compound  space group  case  experimental value  functional  remark  result
cubic BaCrO3  Pm-3m  on the lattice of BaMoO3  -  LDA  -  magnetic moment per atom 0.40 Bohr magnetons per atom
tetragonal ordered Ta0.5Nb0.5C  P4/mmm  -  -  PBEsol  -  compression modulus 334 GPa
2H-Si  -  -  Si (Fd-3m): volume = 20.02 Å³/atom (diffraction)  PBEsol  -  volume per atom 20.1 A^3/atom
orthorhombic BaCa2O9Ti3  Cmmm  -  -  SevenNet-0 (machine-learned potential)  -  wavenumber of the lowest-lying optical phonon at the Brillouin zone centre (negative if imaginary) -161.3 cm^-1
Sn2GeTe3  P-3m1  -  -  PBEsol  -  formation energy -0.23 eV/atom
rhombohedral AlGaO3  R-3  -  -  PBEsol+D3(BJ)  doubtful: it includes the strain energy of another functional's geometry  formation energy -2.54 eV/atom
rhombohedral ordered HfS1.75Se0.25  R3m  -  -  PBE  without LO-TO splitting  top zone-centre optical mode 320 cm^-1
rhombohedral BaTiO3  R3m  +1% uniaxial strain along [0001]  unstrained BaTiO3 (phase II): density = 6.02 g/cm³ (calculated density, as from X-ray cell); unstrained BaTiO3 (rhombohedral, R3m): a = 5.656, c = 6.951 Å (hexagonal axes)  PBE  -  lattice parameter along the a axis 5.744 Å; c-axis length 7.168 Å; density 5.672 g/cm³; mean distance to the closest neighbouring atom 2.056 Å; shortest O nearest-neighbour distance 1.867 Å; maximum first-shell bond length around oxygen 1.867 Å
tetragonal NaNbO6Sc2  P4mm  -  -  PBE  -  formation energy -2.80 eV/atom
rhombohedral LiNO3  R-3c  -  -  GW (G0W0@PBE)  -  calculated energy band gap 6.75 eV
tetragonal GaInN3Sc  I4mm  -  -  LDA  -  calculated energy band gap 0.74 eV
monoclinic Br2MnSb2V  Pm  -  -  SevenNet-0 (machine-learned potential)  doubtful: it relaxed to a cell whose proportions differ from the given one's by over 8%  formation energy -0.28 eV/atom
monoclinic BeMgS4  P21/c  -  -  PET-OMAD-S (machine-learned potential)  -  volume per atom 16.0 A^3/atom
orthorhombic ordered Ti0.5Zr0.5Si2  Amm2  on the lattice of TiVSi4  -  PBE  -  average DOS within approximately ±0.2 eV of the Fermi level 0.205 states/eV per atom
L10 CoFe  -  at 7.5 GPa  CoFe (phase not stated) at ambient pressure: band gap = 0 eV (metallic, no gap)  r2SCAN  -  calculated energy band gap 0.00 eV
monoclinic Bi3Ga2In2Sb  Pm  -  -  MACE-MPA-0 (machine-learned potential)  -  VRH shear modulus G 11.07 GPa; Young's modulus (Voigt–Reuss–Hill average) 28.42 GPa; Poisson's ratio (Hill) 0.284; polycrystalline longitudinal elastic wave velocity v_l 2.168 km/s; transverse acoustic velocity v_T in polycrystalline form 1.192 km/s; θ_D from the mean sound velocity 127.6 K
GeSn3S7Te  R3m  -  -  SevenNet-0 (machine-learned potential)  -  VRH shear modulus G 16.36 GPa; Young's modulus (Voigt–Reuss–Hill average) 42.37 GPa; elastic tensor component C11 54.43 GPa; elastic tensor component C12 20.87 GPa; elastic tensor component C13 22.40 GPa; elastic tensor component C33 72.33 GPa
orthorhombic N2TaV  Imm2  -  -  PBE  -  formation energy -1.15 eV/atom
rhombohedral Lu4O12Ti3  R-3  -  -  optB88-vdW  -  calculated energy band gap 2.72 eV
Mg2Cd2Se3Te  P3m1  -  -  PBE  without LO-TO splitting  top zone-centre optical mode 297 cm^-1
trigonal AlBInN3  P3m1  -  -  r2SCAN  -  calculated energy band gap 1.29 eV
HfMo2N3  C2/m  -1.6% uniaxial strain along [010]  -  PBEsol  -  average DOS within approximately ±0.4 eV of the Fermi level 0.360 states/eV per atom
orthorhombic AsGaLuP  Pmm2  -1.6% biaxial strain in the (010) plane  -  PBEsol  -  lattice parameter along the a axis 3.985 Å; unit-cell parameter b 4.191 Å; c-axis length 6.004 Å; density 5.806 g/cm³; mean distance to the closest neighbouring atom 2.468 Å; shortest Lu nearest-neighbour distance 2.619 Å
tetragonal CrMoO6  P4mm  -  -  PBE  -  formation energy -1.71 eV/atom